When cubic Ge3P4 (P-43m) (temperature: 800, grain: 20) is calculated with hybrid DFT (HSE06), the phonon thermal conductivity along c at 800 K from Boltzmann transport calculations with the HSE06 hybrid functional is 8.58 W/mK. We ran DFT (r2SCAN) on In2HfS3 (P21/m) and found that its V/N is 25.4 A^3/atom. We ran G0W0 with spin-orbit coupling on Bi2OS2 (P4/nmm) and found that its computed energy gap is 0.77 eV. Experiment gives it an optical gap of 0.99 eV (from a Tauc plot that assumes a direct transition, at an unstated temperature, by diffuse reflectance, on a powder). When trigonal In4Ti8BN3 (P-3m1) is calculated with DFT (r2SCAN), the V/N is 14.8 A^3/atom. When monoclinic VSr2Cl6 (P21/c) is calculated with hybrid DFT (HSE06), the computed lowest direct bandgap is 4.45 eV. When KPd5 (P6/mmm) is calculated with DFT (r2SCAN), the computed energy gap is 0.00 eV. When orthorhombic Cu2CaO3 (Pmmn) is calculated with r2SCAN+U, the magnetization M is 0.00 Bohr magnetons per atom. When full-Heusler SnHfCo2 is calculated with DFT (r2SCAN), the middle principal plasma frequency normalised by the highest is 1, the flat-surface solar absorptance is 55 %, the T_vis (daylight, 200 nm thick film) is 0.00 %, the plasmonic FOM (−Re ε/Im ε) at 555 nm is 0.00, the R(555 nm) is 52 % and the reflectance contrast between polarisations at 555 nm is 0 points.